PBEsol run on monoclinic PtAgCu4 (Pm, monoclinic), at the lattice parameters of NiAgCu4 finished: average nearest-neighbor distance = 2.498 Å, average distance from the Pt site to its 12 nearest neighbors = 2.591 Å
EAM (force field) run on orthorhombic CuCoPtNi (Pmmm, orthorhombic), (100) biaxial strain, ε = -1.5% finished: atomic volume = 11.6 Å3/atom
r2SCAN+rVV10 run on tetragonal GeSi2N4 (I-42d, tetragonal) finished: calculated energy gap = 3.58 eV
PBE run on 2H delafossite copper indium oxide finished: calculated energy gap = 0.27 eV
SevenNet-l3i5 (machine-learned potential) run on rhombohedral PbAl2ZrO6 (R32, rhombohedral) finished: atomic volume = 10.7 Å3/atom
optB88-vdW run on NbAg (P4/mmm), +3% biaxial strain in the (001) plane finished: density of states N(E) averaged over approximately EF ± 0.2 eV = 0.984 states/eV per atom, Fermi velocity averaged over the Fermi surface = 5.168 10⁵ m/s
PBE run on orthorhombic Zr3Co2Ni2Si5 (Pmm2, orthorhombic) finished: mass density = 5.707 g/cc, average nearest-neighbor distance = 2.434 Å, a-axis lattice constant = 4.017 Å, unit-cell parameter b = 4.028 Å, length of lattice vector c = 11.68 Å, average distance from the Zr site to its 10 nearest neighbors = 2.752 Å
LDA run on monoclinic HfSiC2 (Cm, monoclinic), (001) biaxial strain, ε = -3% finished: a-axis lattice constant = 26.05 Å, unit-cell parameter b = 3.105 Å, length of lattice vector c = 5.630 Å, mass density = 8.555 g/cc, average nearest-neighbor distance = 1.941 Å, smallest first-neighbour distance of hafnium = 2.060 Å
r²SCAN run on CaF2 (Fm-3m), +0.5% biaxial strain in the (111) plane finished: static dielectric constant ε0 = 7.4 [experiment: unstrained CaF2 (Fm-3m): static permittivity 6.8 (at 100 kHz)]
PET-OMAD-S (machine-learned potential) run on tetragonal TiW4Ru5 (P4/mmm, tetragonal) finished: elastic stiffness constant C44 = 121.0 GPa, ν (Hill average) = 0.325, polycrystalline P-wave velocity = 5.448 km s⁻¹, transverse sound velocity vt of the polycrystalline aggregate = 2.776 km s⁻¹, Debye characteristic temperature from elastic data = 380.4 K
r²SCAN run on scheelite-type lead tungstate (I41/a, tetragonal), under 6 GPa pressure finished: a-axis lattice constant = 5.386 Å, length of lattice vector c = 11.63 Å, mass density = 8.956 g/cc, average nearest-neighbor distance = 1.909 Å, average distance from the Pb site to its 8 nearest neighbors = 2.557 Å [experiment: PbWO4 (PbWO4-I, scheelite type, I41/a) at ambient pressure: a = 5.462, c = 12.048 Å; PbWO4 (scheelite, I41/a) at ambient pressure: density 8.3 g/cm³ (single crystal)]
r²SCAN run on ilmenite NaSbO3 (R-3), +1% biaxial strain in the (0001) plane finished: hole conductivity effective mass (directional harmonic mean) = 4.412 m_0, E_strain = 2.383 meV per atom, mean in-plane stress σ∥ (positive = tensile) = 2.908 GPa
LAK run on orthorhombic Si3Ge5 (Pmm2, orthorhombic), (100) biaxial strain, ε = +1.5% finished: calculated energy gap = 0.71 eV
PBEsol run on cubic ReO3 (Pm-3m), -1% uniaxial strain along [001] (remark: without LO-TO splitting) finished: highest Γ-point phonon frequency = 767 cm^-1
LDA run on trigonal TiGe (P-3m1, trigonal) (remark: doubtful: it includes the strain energy of another functional's geometry) finished: ΔEf = 0.13 eV atom⁻¹
vdW-DF-cx run on cubic CuRuIrNi (F-43m, cubic) (remark: doubtful: it includes the strain energy of another functional's geometry) finished: ΔEf = 0.29 eV atom⁻¹
PBE0@PBE run on rorisite (CaFCl) (P4/nmm, tetragonal), (100) biaxial strain, ε = +1.2% finished: calculated Eg^dir = 8.210 eV
SevenNet-0 (machine-learned potential) run on monoclinic NiPt3Si4 (Pm, monoclinic) finished: ΔEf = -0.64 eV atom⁻¹
PBE+D3(BJ) run on monoclinic Sn2SSe3 (C2/m, monoclinic), (100) biaxial strain, ε = -2% finished: calculated Eg^dir = 0.511 eV
GW (G0W0@PBE) run on rhombohedral ScInGaAlO6 (R3, rhombohedral), (0001) biaxial strain, ε = +3% finished: calculated energy gap = 4.26 eV
LDA run on orthorhombic MgZnO2 (Pmn21, orthorhombic), under 10 GPa pressure finished: atomic volume = 10.7 Å3/atom
TPSS run on orthorhombic Al4PAs3 (Pmm2, orthorhombic) (remark: doubtful: it includes the strain energy of another functional's geometry) finished: ΔEf = -0.52 eV atom⁻¹
HSE06@PBE run on W3S5Se, sheet (remark: doubtful) finished: E_vac − E_CBM = 3.34 eV
PET-OMat-S (machine-learned potential) run on rutile palladium(II) fluoride (P42/mnm, tetragonal) finished: atomic volume = 14.4 Å3/atom [experiment: volume 13.87 Å³/atom (diffraction)]